TaNbCo6 (P-6m2) (-1.2% uniaxial strain along [0001]) was studied in r²SCAN, where its density of states within about 0.2 eV of the Fermi energy equals 0.844 states/eV per atom, its elastic strain energy equals 2.271 meV per atom and its uniaxial stress σ (positive in tension) equals -4.969 GPa.
ilmenite potassium metaantimonate was studied in LAK, where its average volume per atom equals 15 Å3/atom. When KSbO3 (R-3) is measured, the volume is 15.11 Å³/atom (diffraction).
Within LDA, ordered AlP0.25As0.75 (Amm2) (shear strain of +5.4% between the [001] and [010] directions) is found to have a calculated lowest direct band-gap energy E_dir of 1.177 eV.
TaNbO5 (Pm) (under uniaxial strain of -1.5% in the [100] direction) was studied in GGA-PBEsol (remark: doubtful), where its conduction-band effective mass equals 0.47 m_e.
Within SCAN, TaNb5As2P4 (Imm2) (under uniaxial strain of +1% in the [001] direction) is found to have a calculated energy gap of 0.0 eV.
Within PET-OMat-S+D3(BJ) (machine-learned potential), GaAlNP (P3m1) ((0001) plane strained biaxially by -1%) is found to have an average volume per atom of 15 Å3/atom.
Within GGA-PBEsol, a two-dimensional (2D) nanosheet of hafnium disulfide is found to have a conduction band minimum below the vacuum level of 5.2 eV.
Within PET-OMat-S (machine-learned potential), Sr4Ti3O10 (I4/mmm) (under uniaxial strain of +1.6% in the [100] direction) is found to have an elastic strain energy of 2.213 meV per atom and a uniaxial stress σ (positive in tension) of 3.384 GPa.
TiCrN2 (Pmm2) was studied in GGA-PBEsol, where its density of states within about 0.2 eV of the Fermi energy equals 0.189 states/eV per atom and its mean carrier speed at the Fermi energy equals 2.466 10⁵ m/s.
AgLaW2Se8 (I-4) was studied in GGA-PBE (remark: doubtful: it includes the strain energy of another functional's geometry), where its E_form equals -0.4 eV atom⁻¹.
Within r2SCAN+rVV10, Sc2Ge2Te5 (P-3m1) ((11-20) plane strained biaxially by +1%) (remark: doubtful) is found to have a harmonic mean of the directional hole effective masses of 0.873 m_e.
Within WC, ZnFe2Se4 (Fd-3m) (remark: not the ground state) is found to have a total magnetic moment per atom of 0.3 μB per atom.
Within r²SCAN, CdS (R3m) is found to have an average volume per atom of 25 Å3/atom. When CdS (F-43m) is measured, the volume is 24.81 Å³/atom (diffraction).
Within GGA-PBE, Pb2HfSnO6 (Pmm2) (+2% biaxial (010) strain at constant perpendicular cell length) is found to have an elastic strain energy of 9.250 meV per atom and an average in-plane stress (tensile positive) of 5.247 GPa.
GePbCSn (P-4m2) ((001) plane strained biaxially by -1.6%) was studied in GGA-PBE (remark: doubtful), where its density of states within about 0.2 eV of the Fermi energy equals 0.207 states/eV per atom and its elastic strain energy equals 2.890 meV per atom.
MgZnPt6O8 (Pm-3) was studied in LDA (remark: doubtful), where its density of states within about 0.4 eV of the Fermi energy equals 0.310 states/eV per atom.
Within GGA-PBEsol, zirconium silicate (P321) is found to have an E_form of -3.0 eV atom⁻¹. Measurements on ZrSiO4 (zircon, I41/amd) find a formation enthalpy of -486 kcal/mol (298 K).
Within PBE0@PBE, wurtzite lithium fluoride ((11-20) plane strained biaxially by -1%) is found to have a calculated energy gap of 10.7 eV. When unstrained LiF (rock-salt, Fm-3m) is measured, the band gap is 14.0 eV (approximate).
Within TPSS, Si4GeCSn2 (Cm) ((001) plane strained biaxially by -0.75%) is found to have a calculated energy gap of 0.0 eV.
Within LDA, rutile (titanium dioxide) is found to have a harmonic mean of the directional hole effective masses of 2.703 m_e. When TiO2 (anatase, I41/amd) is measured, the hole mass is 0.8 m_e.
TiSiN2O (Cc) was studied in GGA-PBEsol, where its GH equals 44.35 GPa, its aggregate Young's modulus Y (VRH) equals 117.1 GPa, its Hill-averaged Poisson ratio equals 0.320, its longitudinal wave speed cL in a polycrystal equals 7.693 km/s and its polycrystalline shear wave velocity equals 3.961 km/s.
Sn2CGe (Pmn21) (pressure: 1 GPa) was studied in GGA-PBE, where its calculated energy gap equals 0.0 eV.
Au2HgSn (P-6m2) (pressure: 2 GPa) was studied in r²SCAN, where its density of states within about 0.4 eV of the Fermi energy equals 0.328 states/eV per atom.
CaZrSi2 (Amm2) ((001) plane strained biaxially by +2%) was studied in GGA-PBEsol, where its electronic DOS g(EF) equals 0.500 states/eV per atom, its mean carrier speed at the Fermi energy equals 3.981 10⁵ m/s, its elastic strain energy equals 11.12 meV per atom and its average in-plane stress (tensile positive) equals 4.370 GPa.